1. NiRuSi4 (space group P4/mmm): PBEsol (remark: without LO-TO splitting) highest zone-center phonon frequency 394 cm⁻¹
2. AlB2-type TaB2 (space group P6/mmm), -1% biaxial strain in the (11-20) plane: PBE volume 9.0 Å³ per atom [experiment: unstrained TaB2 (P6/mmm): volume = 8.81 Å³/atom (diffraction)]
3. C2SiZr (space group P3m1), under uniaxial strain of +2.4% in the [11-20] direction, other dimensions fixed: HSE06@PBE theoretical smallest direct gap 1.727 eV
4. AsGa3P2 (space group P3m1): PBE volume 22.2 Å³ per atom